Simulation summary

crystal, symmetry, functional, average volume per atom [A^3/atom], measured
CdZn₄S₅, R3m, PBEsol, 20.2, -
Ta2NbSi6, C222, PET-OMat-S (machine-learned potential), 14.7, -
SrPd2As2, I4/mmm, PET-MAD-S 1.6 (machine-learned potential), 19.9, -
Y₃TlZnP₄, P-43m, PBEsol, 29.0, -
CuO (cupric oxide), P4₂/mmc, PBEsol, 10.7, CuO (C2/c): volume 10.11 Å³/atom (diffraction)
β-silicon nitride, -, PET-OMat-S (machine-learned potential), 10.6, "volume 10.40 Å³/atom (295 K, diffraction)"
Hg2Zn2S3Se, P3m1, PBE, 24.3, -
Hf₄ZrC₂N₃, Imm2, PBE, 12.2, -
ST12 germanium, -, PET-OMAD-S (machine-learned potential), 20.2, volume 20.45 Å³/atom (diffraction)
Co₁₀AgPd₃, Pm, MACE-MPA-0 (machine-learned potential), 12.6, -
Pb₄SnTe₅, C2/m, MACE-MPA-0 (machine-learned potential), 34.9, -
Cd₅SSe₄, R3m, SevenNet-l3i5 (machine-learned potential), 29.2, -
In6Ga6As2PSb9, P1, r2SCAN, 30.1, -
CaPbZr2O6, Pmm2, WC, 14.2, -
PbGe, F-43m, PBE, 33.1, -
Li₃Ga₂AlO₆, C2/m, PBEsol, 8.6, -